- AsSbS3, sheet: SCAN (remark: doubtful) ionization potential 5.9 eV
- anatase hafnium(IV) oxide, +0.5% equibiaxial strain in (001): MACE-MPA-0+D3(BJ) (machine-learned potential) (remark: without LO-TO splitting) highest zone-center phonon frequency 569 cm⁻¹ [observed: unstrained HfO2 (P21/c): highest zone-centre phonon = 773 cm⁻¹ (Raman scattering)]
- ferroelectric lithium metatantalate, -1.5% axial strain in the [11-20] direction: PET-MAD-S 1.6+D3(BJ) (machine-learned potential) energy relative to the unstrained cell 1.553 meV/atom, uniaxial stress, positive in tension -3.182 GPa
- Pb5C4Ge (space group R3m), at 1.5 GPa: MACE-MPA-0 (machine-learned potential) volume 21 Å³ per atom
- Al2AsSb (space group F-43m), -1% biaxial strain in the (001) plane: DFT-PBEsol hole mass (harmonic mean over directions) 0.189 m_e, energy relative to the unstrained cell 1.549 meV/atom, mean in-plane stress, positive in tension -0.938 GPa
- InGa2AlO6 (space group Cm): mBJ (remark: doubtful) hole mass (harmonic mean over directions) 4.707 m_e
- rock-salt cadmium(II) telluride: PET-OMAD-S (machine-learned potential) bulk modulus 49 GPa [observed: bulk modulus = 68.7 GPa (6-coordinate, high-pressure phase)]
- Pb2CGe (space group P63mc), +3.6% uniaxial strain along [1-100]: DFT-PBE calculated band gap 0.0 eV
- PbSiC$_{2}$ (space group #156), -1% equibiaxial strain in (10-10): DFT-PBE volume 14 Å³ per atom
- WMoSe4 (space group P-6m2), -0.75% biaxial strain in the (0001) plane: PBE+D3(BJ) (remark: without LO-TO splitting) highest zone-center phonon frequency 350 cm⁻¹
- monoclinic indium(II) selenide, +0.75% axial strain in the [010] direction: PBE+D3 (remark: without LO-TO splitting) highest zone-center phonon frequency 211 cm⁻¹ [observed: unstrained InSe (γ (3R), R3m): highest zone-centre phonon = 225 cm⁻¹ (single crystal, A1 nonpolar mode, Raman scattering)]
- RuZrSr$_{2}$O$_{6}$ (space group #123): DFT-PBEsol (remark: not the ground state) volume 13 Å³ per atom
- SbI$_{3}$ (antimony(III) iodide), freestanding sheet, in-plane ε$_{xx}$ = ε$_{yy}$ = -1.6%: PET-OMat-S (machine-learned potential) (remark: without LO-TO splitting) highest zone-center phonon frequency 172 cm⁻¹
- Ti$_{2}$Y$_{2}$O$_{3}$S$_{3}$ (space group #115): DFT-PBEsol density of states within about 0.2 eV of the Fermi level 0.559 states/eV per atom, spin polarisation near the Fermi level -9.37 %, largest spin moment on one atom 0.202 μB
- AlGaGd$_{2}$O$_{6}$ (space group #146): MACE-MPA-0 (machine-learned potential) (remark: without LO-TO splitting) highest zone-center phonon frequency 631 cm⁻¹
- GaCs$_{3}$O$_{3}$ (space group #12): HSE06@PBE calculated band gap 4.5 eV
- Cd$_{6}$SeTe$_{5}$ (space group #156): DFT (LDA) volume 33 Å³ per atom
- Cr$_{2}$NaK$_{3}$O$_{8}$ (space group #164): DFT (r2SCAN) lattice constant a 5.822 Å, lattice constant c 7.487 Å, density 2.813 g/cm³, mean distance to the nearest neighbour 1.923 Å, shortest distance from Na to its first shell of neighbours 2.335 Å, longest distance from Na to its first shell of neighbours 2.335 Å [observed: a = 5.858, c = 7.523 Å (diffraction), density = 2.767 g/cm³ (hexagonal)]
- hexagonal disilver oxide (space group #164): DFT (r2SCAN) volume 14 Å³ per atom [observed: Ag2O (Pn-3m): volume = 17.50 Å³/atom (diffraction)]
- MoWTaP$_{3}$ (space group #38), -1.2% axial strain in the [100] direction: r2SCAN+rVV10+SOC density of states within about 0.2 eV of the Fermi level 0.392 states/eV per atom
- CrMgPCl (space group #160): PBE+D3(BJ) density 3.167 g/cm³, mean distance to the nearest neighbour 2.489 Å, lattice constant a 3.698 Å, lattice constant c 18.95 Å, mean distance from the Cr site to its 3 nearest neighbours 2.356 Å
- MoWN$_{2}$ (space group #44), +2.4% axial strain in the [010] direction: MACE-MPA-0 (machine-learned potential) volume 10 Å³ per atom
- CrMo$_{5}$Zr$_{2}$N$_{8}$ (space group #10), at a pressure of 3 GPa: DFT-PBEsol calculated band gap 0.0 eV
- In$_{4}$GeO$_{8}$ (space group #12): MACE-MPA-0 (machine-learned potential) (remark: without LO-TO splitting) highest zone-center phonon frequency 671 cm⁻¹
- Al$_{4}$Mg$_{3}$ (space group #12), +1% equibiaxial strain in (001): DFT (r2SCAN) density of states at the Fermi level 0.359 states/eV per atom
- ilmenite-type MnSnO3 (space group R-3), -2.25% biaxial strain in the (0001) plane: DFT (r2SCAN) (remark: doubtful) calculated smallest direct gap 1.113 eV
- Zn$_{2}$Cd$_{4}$SSe$_{5}$ (space group #156): HSE06@PBE calculated smallest direct gap 1.499 eV
- HfTe$_{2}$ (hafnium(IV) telluride), freestanding sheet, in-plane ε$_{xx}$ = ε$_{yy}$ = +2%: PET-OMat-S (machine-learned potential) (remark: without LO-TO splitting) highest zone-center phonon frequency 163 cm⁻¹
- CdCuAg (space group #74), +1.5% axial strain in the [001] direction: DFT-PBEsol density of states within about 0.2 eV of the Fermi level 0.347 states/eV per atom, energy relative to the unstrained cell 0.569 meV/atom, uniaxial stress, positive in tension 0.719 GPa
- GdLaO$_{2}$S (space group #156), -1.5% axial strain in the [11-20] direction: DFT-PBE net magnetic moment 1.4 μB per atom
- NiGeAs (space group F-43m): DFT (LDA) (remark: without LO-TO splitting) highest zone-center phonon frequency 189 cm⁻¹
- Cd$_{2}$ZnMgO$_{4}$ (space group #36), -3.6% equibiaxial strain in (010): CHGNet 0.3.0 (machine-learned potential) energy relative to the unstrained cell 11.70 meV/atom, mean in-plane stress, positive in tension -3.393 GPa